Calculations on tetragonal AlCuGaSe₄ [I4̄, No. 82] with PBEsol yield a computed energy gap of 0.00 eV.
Calculations on orthorhombic LaNbO₆Sr₂ [Pmm2, No. 25] ((001) in-plane biaxial strain of -3%) with PBE yield a computed energy gap of 2.54 eV.
With GW (G0W0@LDA), we obtain for InP a computed energy gap of 0.99 eV. Measurements on it find a band gap of 1.29 eV (zincblende, 300 K).
Calculations on a free-standing 2D crystal of GaI₄Na (using the NaAlI₄ cell parameters) with PBE yield a computed energy gap of 0.94 eV.
Calculations on monoclinic ordered MoSe₀.₇₅Te₁.₂₅ [Pm, No. 6] with HSE06@PBE yield a computed energy gap of 1.07 eV.
With PBE+SOC, we obtain for hexagonal AlInTe₃ [P6₃/mmc, No. 194] a computed energy gap of 0.00 eV.
Calculations on cubic ordered Sc₀.₂₅In₀.₇₅N [Pm3̄m, No. 221] ((001) in-plane biaxial strain of -4.5%) with PBE (remark: doubtful: the gap is so narrow that the bands may be crossed or inverted) yield a computed energy gap of 0.02 eV.
With r²SCAN, we obtain for orthorhombic GeSe₂ [Fdd2, No. 43] ((001) in-plane biaxial strain of +1.5%) a computed energy gap of 1.83 eV. Measurements on unstrained GeSe2 (amorphous) find an optical gap of 2.2 eV (optical absorption).
With LAK, we obtain for orthorhombic ordered Sr₀.₅Ca₀.₅TaO₃ [Imm2, No. 44] a computed energy gap of 0.00 eV.
With PBE, we obtain for rhombohedral AlNi [R3̄m, No. 166] ((0001) in-plane biaxial strain of +1.5%) a computed energy gap of 0.00 eV. As measured, unstrained AlNi (CsCl structure, Pm-3m) has a band gap of 0 eV (metallic, no gap).
With PBE, we obtain for Li2SO4 [Cmcm] a computed energy gap of 6.26 eV.
Calculations on rhombohedral ordered CoGe₀.₂₅Si₀.₇₅ [R3, No. 146] (pressurized to 16 GPa) with PBE yield a computed energy gap of 0.00 eV.
Calculations on orthorhombic BiO₄Sb [Cmmm, No. 65] (pressurized to 4 GPa) with HSE06@PBE yield a computed energy gap of 1.85 eV.
Calculations on a free-standing 2D crystal of O₄TiV (uniaxial strain of +0.75% in the sheet plane, transverse to the shortest primitive vector) with PBE yield a computed energy gap of 0.00 eV.
Calculations on AlBN2 [P-6m2] with GW (G0W0@PBE) yield a computed energy gap of 4.24 eV.
With PBEsol+D3, we obtain for monoclinic BeTe₄Zn₃ [Cm, No. 8] (uniaxial strain ε = +2% along [001]) a computed energy gap of 1.56 eV.
With WC+SOC, we obtain for cubic CsI (under biaxial strain of -3.6% in the (110) plane, other dimensions fixed) a computed energy gap of 3.46 eV. In the lab, unstrained CsI (B2 (CsCl-type), Pm-3m) shows a band gap of 6.3 eV.
With rev-vdW-DF2, we obtain for β-Hg₂MoO₄ (uniaxial strain ε = +0.8% along [001]) a computed energy gap of 1.80 eV.
Calculations on rhombohedral LiNbO₃ [R3c, No. 161] (uniaxial strain ε = -3% along [11̄00]) with HSE06@PBE yield a computed energy gap of 5.49 eV. Experiment gives unstrained LiNbO3 (trigonal, R3c) a band gap of 4.0 eV.
Calculations on PtMn [P4/mmm] with optB88-vdW (remark: not the ground state) yield a computed energy gap of 0.00 eV. When it is measured, the band gap is 0 eV (metallic, no gap).
Calculations on MnVO4 [Cmmm] with r²SCAN yield a computed energy gap of 0.00 eV.
With PW91, we obtain for rhombohedral Al₂BaO₆Zr [R32, No. 155] a computed energy gap of 3.14 eV.
With r²SCAN, we obtain for orthorhombic GeHf₂O₆ [Immm, No. 71] a computed energy gap of 1.32 eV.
With PBE0, we obtain for tetragonal ordered SrZr₀.₅Ti₀.₅O₃ [P4/mmm, No. 123] (pressurized to 5 GPa) a computed energy gap of 4.62 eV.
With HSE06, we obtain for Pb3Au2O5F2 [I4/mmm] a computed energy gap of 0.00 eV.
Calculations on BiNbO4 [Pnna] (+3% shear strain between [100] and [010]) with r²SCAN yield a computed energy gap of 3.50 eV. As measured, BiNbO4 (Pnna) has an optical gap of 3.08 eV (at an unstated temperature, by diffuse reflectance, on a polycrystal).
With PBE, we obtain for trigonal ordered Hg₀.₅Mg₀.₅S [P3m1, No. 156] a computed energy gap of 0.76 eV.
With r²SCAN, we obtain for orthorhombic AgAsClIn [I2₁2₁2₁, No. 24] ((001) in-plane biaxial strain of -1.5%) a computed energy gap of 0.41 eV.
Calculations on a free-standing 2D crystal of MoSSe with HSE06@PBE yield a computed energy gap of 2.03 eV.
Calculations on monoclinic ordered Zr₀.₅Ti₀.₅SnSe₄ [P2/m, No. 10] with PBEsol yield a computed energy gap of 0.00 eV.
With r²SCAN, we obtain for monoclinic ordered Hf₀.₅Zr₀.₅O₂ [P2₁/m, No. 11] a computed energy gap of 4.80 eV.
Calculations on In2PAs [F-43m] (-2.4% biaxial strain in the (001) plane) with HSE06@PBE yield a computed energy gap of 0.83 eV.